First-principles data

- ordered InAs0.25Sb0.75 (space group P-4m2, #115): PET-OMAD-S (machine-learned potential) volume 32.9 Å³/atom
- SnCuAg (space group I4mm, #107): MS2 density of states within about 0.2 eV of the Fermi level 0.280 states/eV per atom, mean Fermi velocity 10.59 10⁵ m/s
- ordered Mg0.5Hg0.5I2 (space group P-4m2, #115): PBE+D3 energy of formation -0.98 eV/atom
- In4Te3 (space group R-3m, #166): r2SCAN+rVV10 density 6.663 g/cm³, mean distance to the nearest neighbour 3.062 Å, lattice constant a 4.324 Å, lattice constant c 38.88 Å, mean distance from the In site to its first shell of neighbours 3.099 Å
- ZrGeO4 (space group Cmmm, #65): PBE volume 11.5 Å³/atom; vs experiment: ZrGeO4 (I41/a): volume = 10.41 Å³/atom (diffraction)
- MoSnS2Se2, isolated sheet: r2SCAN energy of formation -0.41 eV/atom
- Co2Fe15Sm2 (space group Cm, #8): PBE energy of formation -0.01 eV/atom
- ordered Ga0.5Al0.5Sb (space group P3m1, #156): LDA shear modulus (Hill average) 32.44 GPa, Young's modulus (Hill average) 81.61 GPa, elastic constant C11 104.5 GPa, elastic constant C12 36.44 GPa, elastic constant C13 25.59 GPa
- PtCs2C2 (space group P-3m1, #164), under uniaxial strain of +1.5% in the [0001] direction: SCAN energy relative to the unstrained cell 4.971 meV/atom, uniaxial stress, positive in tension 3.808 GPa
- MoCoNiSi6 (space group I4mm), +3% biaxial strain in the (001) plane, other dimensions held: PBE density of states within about 0.2 eV of the Fermi level 0.369 states/eV per atom, energy relative to the unstrained cell 24.14 meV/atom, mean in-plane stress, positive in tension 8.669 GPa
- AuAgO (space group P4/mmm, #123): PBE density of states within about 0.2 eV of the Fermi level 0.238 states/eV per atom, mean Fermi velocity 7.421 10⁵ m/s, elastic constant C11 110.8 GPa, elastic constant C12 119.5 GPa, elastic constant C13 54.95 GPa, elastic constant C33 190.2 GPa
- PbBr2 (space group Cmce), +0.5% biaxial strain in the (001) plane: GW (G0W0 from PBE) calculated smallest direct gap 3.762 eV; vs experiment: unstrained PbBr2 (Pnma): band gap = 4.23 eV (from exciton spectrum)
- NbZrHfN3 (space group P3m1, #156), (0001) biaxial strain, ε = +1.6%: r2SCAN density of states within about 0.2 eV of the Fermi level 0.335 states/eV per atom, energy relative to the unstrained cell 7.909 meV/atom, mean in-plane stress, positive in tension 6.934 GPa
- NbLi3S4 (space group P-43m, #215), (001) biaxial strain, ε = +0.75%: PBEsol (remark: without LO-TO splitting) top optical phonon 482 cm-1
- HfWCN (space group R3m), at 10 GPa: MACE-MPA-0 (machine-learned potential) volume 10.7 Å³/atom
- PtSnS4 (space group P2/m, #10), (001) biaxial strain, ε = -0.75%: HSE06@PBE calculated smallest direct gap 1.646 eV
- GaInNAs (space group P3m1, #156): r2SCAN volume 19.0 Å³/atom
- MnZnSeTe (space group Pm, #6): MACE-MPA-0 (machine-learned potential) volume 22.0 Å³/atom
- MgAg6 (space group I4/mmm), +0.5% uniaxial strain along [100]: PBEsol density of states within about 0.2 eV of the Fermi level 0.281 states/eV per atom, energy relative to the unstrained cell 0.084 meV/atom, uniaxial stress, positive in tension 0.207 GPa
- AlGaNP (space group P3m1, #156), under uniaxial strain of +3% in the [0001] direction: PBEsol (remark: without LO-TO splitting) top optical phonon 514 cm-1
- PdTiSi4 (space group F222, #22), under 20 GPa pressure: LDA (VWN) density of states within about 0.2 eV of the Fermi level 0.539 states/eV per atom
- tetragonal PdS: r2SCAN calculated smallest direct gap 0.271 eV; vs experiment: band gap = 1.6 eV (approximate, n-type)
- NbHf4N5 (space group I4/mmm, #139): PBEsol volume 11.2 Å³/atom
- SnPbSb2 (space group R3m, #160), under 1 GPa pressure: PBE+D3(BJ) change in volume -3.634 %